PBEsol+SOC gives Co3Pt2Ni [P3m1, No. 156] a magnetization M of 1.08 μB/atom.

DFT-HSE06 predicts that Hf2NbSb [P4/mmm, No. 123] has a theoretical VBM–CBM gap of 0.00 eV.

SevenNet-l3i5 (machine-learned potential) gives Au7Co [Fm-3m, No. 225] (in the unit cell of Ir7Co) an isotropic aggregate VP of 4.640 km/s, a transverse acoustic velocity vT in polycrystalline form of 1.782 km/s and an elastic-constant Debye temperature TD of 248.6 K.

PET-OMat-S (machine-learned potential) predicts that Heusler MnNi2Sb (uniaxial strain ∥ [001]: +2%) has an atomic volume of 13.9 Å³ per atom. Experimentally, unstrained MnNi2Sb (Fm-3m) has a volume of 13.50 Å³/atom (diffraction).

r²SCAN+rVV10 gives Ag9Al5Ga [R3] an atomic volume of 17.7 Å³ per atom.

DFT-r2SCAN gives SrZrSe3 [Pnma, No. 62] ([001] axis strained by +1%, remaining dimensions unchanged) a mean nearest-neighbour (NN) spacing of 2.763 angstrom, a minimum first-shell coordination distance d_min of Sr of 3.199 angstrom and a d_max from Sr to its first coordination shell of 3.509 angstrom.

PET-OMat-S (machine-learned potential) predicts that SrMgZn2Ga2 [P-3m1, No. 164] has an elastic modulus C44 of 17.94 GPa, a Poisson's ratio (Hill) of 0.282, an isotropic aggregate VP of 3.848 km/s, a transverse acoustic velocity vT in polycrystalline form of 2.118 km/s and an elastic-constant Debye temperature TD of 253.2 K.

r²SCAN+D3(BJ)-ATM predicts that Hf2Pd3Au4 [C2/m, No. 12] ([010] axis strained by +2.4%, remaining dimensions unchanged) has a density of states N(E) averaged over approximately EF ± 0.2 eV of 0.322 states/eV per atom.

r²SCAN+D3(BJ) gives AlGa3S4I4 [Cm, No. 8] a heat of formation of -0.93 eV atom⁻¹.

DFT-PBEsol gives Mg3Al2O6 [R3m] a bulk modulus B of 159 GPa.

DFT-r2SCAN predicts that Hg3BiI3 [Pm, No. 6] has an optical reflectivity at a wavelength of 589 nm of 27.48 %, a real refractive index (589 nm) of 2.995, an extinction coefficient k at 589 nm of 0.748, a real refractive index (193 nm) of 1.625 and an extinction coefficient k at 193 nm of 1.512.

DFT-PBEsol gives Pb2TeS [P4/mmm, No. 123] an atomic volume of 29.9 Å³ per atom.

v2-sregTM predicts that TaWIr3Co3 [Amm2, No. 38] (under an applied pressure of 20 GPa) has a density of states N(E) averaged over approximately EF ± 0.2 eV of 0.492 states/eV per atom, a DOS spin polarization near EF of 10.32 % and a largest local magnetic moment (spin contribution) of 0.841 μ_B.

DFT-PBEsol gives Mg2SnHg2S5 [R3m, No. 160] a heat of formation of -0.68 eV atom⁻¹.

SevenNet-l3i5 (machine-learned potential) gives NbCo4Al3 [I4/mmm] an arithmetic mean of the Voigt and Reuss shear moduli of 59.96 GPa, a Young's modulus (Voigt–Reuss–Hill average) of 162.9 GPa, an elastic modulus C11 of 292.3 GPa, an elastic modulus C12 of 112.8 GPa, an elastic modulus C13 of 171.3 GPa and an elastic modulus C33 of 225.5 GPa.

DFT-PBEsol predicts that Sr2Mo3O8 [C2/m, No. 12] has an atomic volume of 13.1 Å³ per atom.